Simulation summary

DFT (PBE) predicts that Ta4WHf2C7 [Cm] has a N(E) within ~0.4 eV of E_F of 0.285 states/eV per atom.

DFT (PBEsol) gives Ga4Al2N3As3 [P3m1] a formation energy per atom of -0.3 eV atom⁻¹.

TPSS predicts that a sheet of GeS has a valence band maximum below the vacuum level of 4.5 eV.

DFT (PBE) gives TaMo6 [Fmmm, #69] ([010] axis strained uniaxially by +2%) a longest center-to-vertex distance in the Mo coordination polyhedron of 3.249 angstrom and an average lateral strain of -0.590 %.

MACE-MPA-0 (machine-learned potential) gives Nb7MoN8 [Pmm2, #25] (biaxially strained by +0.8% in the (010) plane) an E_strain of 1.958 meV/atom and a direction-averaged in-plane stress σ_ip (positive for tension) of 3.599 GPa.

revPBE+D3(BJ) gives lonsdaleite (carbon) [P63/mmc, #194] (+1.6% (0001) biaxial strain, out-of-plane dimension fixed) a harmonic mean of the directional hole effective masses of 0.456 m0, an E_strain of 11.43 meV/atom and a direction-averaged in-plane stress σ_ip (positive for tension) of 19.70 GPa. Experimentally, unstrained C (diamond, Fd-3m) has a hole mass of 0.75 m_e (Hall effective mass).

SevenNet-0 (machine-learned potential) predicts that ZrSiC2 [P-4m2, #115] (remark: doubtful: it relaxed to a cell whose proportions differ from the given one's by over 8%) has an incompressibility of 129 GPa.

WC predicts that Ga7AlSb3As5 [Cm, #8] has a formation energy per atom of -0.2 eV atom⁻¹.

DFT (PBEsol) predicts that Ga2AlP3 [I-4m2, #119] (remark: without LO-TO splitting) has a highest Γ-point phonon frequency of 444 cm^-1.

DFT (PBE) predicts that zinc-blende GaN [F-43m] (+1.2% biaxial strain in the (110) plane) (remark: without LO-TO splitting) has a highest Γ-point phonon frequency of 510 cm^-1. As measured, unstrained GaN (F-43m) has a highest zone-centre phonon of 552 cm⁻¹.

DFT (LDA) gives Ti3Co3Ge2Si [P-6, #174] ([1-100] axis strained uniaxially by +2.4%) a N(E) within ~0.2 eV of E_F of 0.835 states/eV per atom.

DFT (PBE) predicts that ScTaBi2Cl2 [P2/m] has a N(E) within ~0.2 eV of E_F of 0.508 states/eV per atom.

DFT (r2SCAN) gives GeSiO4 [C2, #5] an average electron effective mass of 0.60 m0.

DFT (PBEsol) predicts that InPbO2 [P4/mmm] has a density of 9.171 g cm⁻³, an average nearest-neighbor distance of 2.519 angstrom, a lattice constant a of 3.562 angstrom, a lattice constant c of 5.051 angstrom and an avg. NN distance at the O site (6 neighbors) of 2.521 angstrom.

hybrid DFT (HSE06) predicts that In3P2As [P3m1] has a computed band-gap energy of 0.5 eV.

GFN1-xTB (tight binding) gives WSi3C4 [P3m1, #156] (biaxially strained by +0.75% in the (0001) plane) a computed band-gap energy of 0.0 eV.